Calculated properties

1. tetragonal CoNiAg₂Cu₄ (P4/mmm, tetragonal), 1 + 1 superlattice: PBEsol (remark: not the ground state) net moment 0.19 μB per atom
2. monoclinic ordered CoGe₀.₅Si₀.₅ (P2₁/m, monoclinic): LDA net moment 0.02 μB per atom
3. Mn2Fe2Pt2CoNi (Pm), 1 + 1 superlattice: LAK net moment 2.01 μB per atom
4. hexagonal MgVAsP (P6̄m2, hexagonal), 2 + 2 superlattice: r2SCAN net moment 0.21 μB per atom
5. FeCoPdNi (R3m): PBEsol net moment 1.34 μB per atom [experiment: Fe0.25Co0.25Ni0.25Pd0.25 (alloy, Fm-3m): saturation moment per atom 1.458 μB (50 K, isothermal magnetization curve)]
6. L21 Ni₂MnIn: LAK net moment 1.27 μB per atom [experiment: saturation moment per atom 1.1 μB]
7. CoO2, sheet, two layers, turned 180°, O over O: r2SCAN+D3(BJ) net moment 0.33 μB per atom
8. cubic Ta₂WCo (Fm3̄m, cubic): LDA net moment 0.19 μB per atom
9. trigonal GdScO₃ (P3̄m1, trigonal), 4 + 4 superlattice: PBE net moment 1.40 μB per atom
10. MnBi₂Te₄, 2D sheet, two layers, turned 180°, Te over Te: vdW-DF-cx net moment 0.71 μB per atom
11. trigonal CoIr (P3̄m1, trigonal), 2 + 2 superlattice: PBE net moment 0.82 μB per atom
12. tetragonal TiVCo₄Sn₂ (P4/mmm, tetragonal), 1 + 1 superlattice: PBEsol net moment 0.60 μB per atom